Calculated properties

At the DFT-r2SCAN level, K3Cr(O2)4 (space group I-42m) shows an atomic volume of 14 A^3/atom. Experiment gives it a volume of 14.14 Å³/atom (173 K, diffraction).
According to r2SCAN+rVV10, Tl3WO3F3 (space group P21) has an atomic volume of 18 A^3/atom.
At the DFT-r2SCAN level, Si3O4Br2Cl2 (space group I41) shows an atomic volume of 29 A^3/atom.
According to r2SCANh, low-pressure Mg3BN3 has an atomic volume of 12 A^3/atom. In experiments on it, the volume is 12.46 Å³/atom (diffraction).
At the DFT-r2SCAN level, Dy2MgSi2 (space group P4/mbm) shows an atomic volume of 22 A^3/atom. As measured, it has a volume of 21.36 Å³/atom (diffraction).
At the r2SCAN+rVV10 level, Ra(PF6)2 (space group P-1) shows an atomic volume of 13 A^3/atom.
According to DFT-r2SCAN, Ca2Pt9B4 (space group P-6m2) has an atomic volume of 16 A^3/atom.
According to DFT-PBE, NaMn3O6 (space group P1) has an atomic volume of 11 A^3/atom.
According to DFT-HSE06, K2HfF6 (space group P-3m1) has an atomic volume of 17 A^3/atom.
At the r2SCAN+D4 level, C8H10S2 (space group P1) shows an atomic volume of 10 A^3/atom.
At the r2SCAN+rVV10 level, SrCa2Mn6P6 (space group R-3) shows an atomic volume of 20 A^3/atom.
According to DFT-PBE, Co2FeSi (space group Fm-3m) has an atomic volume of 11 A^3/atom.
At the DFT-r2SCAN level, Ti9N (space group P-3m1) shows an atomic volume of 16 A^3/atom.
According to r2SCAN+rVV10, Cs2AgCl4 (space group I4/mmm) has an atomic volume of 31 A^3/atom.
At the r2SCAN+rVV10 level, β-K2Te2 (space group P63/mmc) shows an atomic volume of 41 A^3/atom. Measurements on it find a volume of 42.70 Å³/atom (diffraction).
At the r2SCAN+U+rVV10 level, Fe5Br2Cl10 (space group P2/m) shows an atomic volume of 23 A^3/atom.